Task: estimate the WC result for cubic Laves phase SrPd2 (space group Fd-3m).
Answer: density of states within about 0.2 eV of the Fermi energy 0.485 states/eV per atom

Task: estimate the revPBE result for TaSiC2 (space group P-4m2).
Answer: density of states within about 0.2 eV of the Fermi energy 0.240 states/eV per atom

Q: What does DFT-PBEsol give for CuRu3Al2 (space group P-3m1) (on the lattice of NbRu3Al2)?
A: The density of states within about 0.2 eV of the Fermi energy is 1.190 states/eV per atom, the Drude ħω_p (rms average over x, y and z) is 4.420 eV, the in-plane Drude plasma frequency is 4.648 eV, the ħω_p,c is 3.924 eV, the direction-averaged resistivity scaling figure of merit (ρ_0λ) is 7.987 10⁻¹⁶ Ω m² and the ρ_0λ within the basal plane is 7.408 10⁻¹⁶ Ω m².

Task: estimate the DFT-PBEsol result for VSe (space group P63/mmc) (remark: not the ground state).
Answer: density of states within about 0.2 eV of the Fermi energy 0.967 states/eV per atom, avg. Fermi velocity v_F 2.599 10⁵ m/s, spin polarisation near the Fermi level 43.88 %, largest on-site spin moment 1.704 μ_B, Drude ħω_p (rms average over x, y and z) 3.591 eV and in-plane Drude plasma frequency 2.651 eV

Q: What does revTPSS give for Zn2CaSb2 (space group P-3m1)?
A: The density of states within about 0.2 eV of the Fermi energy is 0.035 states/eV per atom.

Task: estimate the DFT-PBEsol result for TaWMo2 (space group Cmm2).
Answer: density of states within about 0.2 eV of the Fermi energy 0.444 states/eV per atom, avg. Fermi velocity v_F 7.082 10⁵ m/s, Voigt–Reuss–Hill shear modulus 121.0 GPa, Hill Young's modulus E_H 316.2 GPa, Drude ħω_p (rms average over x, y and z) 6.930 eV and direction-averaged resistivity scaling figure of merit (ρ_0λ) 8.998 10⁻¹⁶ Ω m²

Q: What does PBE+D3(BJ) give for Ag3Sb (space group Pmm2)?
A: The density of states within about 0.2 eV of the Fermi energy is 0.275 states/eV per atom and the avg. Fermi velocity v_F is 9.226 10⁵ m/s.

Q: What does DFT-r2SCAN give for shandite-type Sn2Ni3S2 (under 5 GPa pressure)?
A: The density of states within about 0.2 eV of the Fermi energy is 0.414 states/eV per atom.

Task: estimate the DFT (LDA) result for Al3Cu2Ni (space group P4/mmm).
Answer: density of states within about 0.2 eV of the Fermi energy 0.205 states/eV per atom

Task: estimate the LDA (VWN) result for InCd (space group Fd-3m).
Answer: density of states within about 0.2 eV of the Fermi energy 0.411 states/eV per atom and avg. Fermi velocity v_F 11.61 10⁵ m/s

Q: What does PW91 give for Cr3Si-type Nb3Sb (remark: doubtful)?
A: The density of states within about 0.2 eV of the Fermi energy is 0.479 states/eV per atom.

Q: What does DFT-PBE give for YSi2 (space group R-3m) (fixed CaSi2 cell)?
A: The density of states within about 0.2 eV of the Fermi energy is 0.457 states/eV per atom and the avg. Fermi velocity v_F is 5.362 10⁵ m/s.

Task: estimate the DFT-r2SCAN result for Al2WHf3C2 (space group P3m1).
Answer: density of states within about 0.2 eV of the Fermi energy 0.280 states/eV per atom, Voigt–Reuss–Hill shear modulus 121.4 GPa, Hill Young's modulus E_H 291.6 GPa, C11 320.4 GPa, C12 77.02 GPa and C13 91.89 GPa

Task: estimate the DFT-PBEsol result for Rh2LaSi2 (space group I4/mmm).
Answer: density of states within about 0.2 eV of the Fermi energy 0.522 states/eV per atom, Drude ħω_p (rms average over x, y and z) 4.002 eV, in-plane Drude plasma frequency 3.439 eV, ħω_p,c 4.939 eV, direction-averaged resistivity scaling figure of merit (ρ_0λ) 14.41 10⁻¹⁶ Ω m² and ρ_0λ within the basal plane 17.13 10⁻¹⁶ Ω m²

Q: What does DFT-PBEsol give for TaSi3C4 (space group P3m1)?
A: The density of states within about 0.2 eV of the Fermi energy is 0.296 states/eV per atom, the Voigt–Reuss–Hill shear modulus is 117.9 GPa, the Hill Young's modulus E_H is 299.1 GPa, the C11 is 433.3 GPa, the C12 is 115.3 GPa and the C13 is 87.41 GPa.

Task: estimate the DFT (LDA) result for CuCaP (space group P6_3/mmc) (remark: doubtful).
Answer: density of states within about 0.2 eV of the Fermi energy 0.082 states/eV per atom

Task: estimate the DFT-PBE result for AlIr2Ta (space group P4/mmm).
Answer: density of states within about 0.2 eV of the Fermi energy 0.416 states/eV per atom and avg. Fermi velocity v_F 7.137 10⁵ m/s

Task: estimate the DFT-r2SCAN result for A15 Mo3Si (space group Pm-3n).
Answer: density of states within about 0.2 eV of the Fermi energy 0.469 states/eV per atom

Q: What does revPBE+D3(BJ) give for hexagonal close-packed Zn?
A: The density of states within about 0.2 eV of the Fermi energy is 0.194 states/eV per atom, the Drude ħω_p (rms average over x, y and z) is 9.243 eV, the in-plane Drude plasma frequency is 8.568 eV, the ħω_p,c is 10.46 eV, the direction-averaged resistivity scaling figure of merit (ρ_0λ) is 9.108 10⁻¹⁶ Ω m² and the ρ_0λ within the basal plane is 10.15 10⁻¹⁶ Ω m².
Experiment gives Zn (P63/mmc) a plasma energy of 10.01 eV and a plasma energy of 10 eV.

Task: estimate the DFT-r2SCAN result for Ge2SiC (space group P-4m2) ((001) biaxial strain, ε = -1.5%).
Answer: density of states within about 0.2 eV of the Fermi energy 0.046 states/eV per atom, strain energy 5.456 meV per atom and average in-plane stress (σ_xx + σ_yy)/2 (tensile > 0) -3.546 GPa

Task: estimate the DFT-r2SCAN result for D022 Al3Ta (space group I4/mmm).
Answer: density of states within about 0.2 eV of the Fermi energy 0.134 states/eV per atom, Drude ħω_p (rms average over x, y and z) 1.904 eV, in-plane Drude plasma frequency 1.875 eV, ħω_p,c 1.960 eV, direction-averaged resistivity scaling figure of merit (ρ_0λ) 56.30 10⁻¹⁶ Ω m² and ρ_0λ within the basal plane 63.14 10⁻¹⁶ Ω m²

Task: estimate the DFT-r2SCAN result for NiCoTa2 (space group Pmmm) (fixed W2CoNi cell).
Answer: density of states within about 0.2 eV of the Fermi energy 0.778 states/eV per atom, avg. Fermi velocity v_F 4.588 10⁵ m/s, Drude ħω_p (rms average over x, y and z) 6.572 eV and direction-averaged resistivity scaling figure of merit (ρ_0λ) 6.415 10⁻¹⁶ Ω m²

Q: What does DFT-PBE give for PtO2 (space group P42/mnm) (on the lattice of SnO2)?
A: The density of states within about 0.2 eV of the Fermi energy is 0.664 states/eV per atom.

Q: What does DFT-PBE give for Li (space group Im-3m)?
A: The density of states within about 0.2 eV of the Fermi energy is 0.479 states/eV per atom, the avg. Fermi velocity v_F is 8.393 10⁵ m/s, the Drude ħω_p (rms average over x, y and z) is 6.720 eV and the direction-averaged resistivity scaling figure of merit (ρ_0λ) is 9.431 10⁻¹⁶ Ω m².
Experimentally, it has a plasma energy of 6.4 eV (Drude fit to optical data).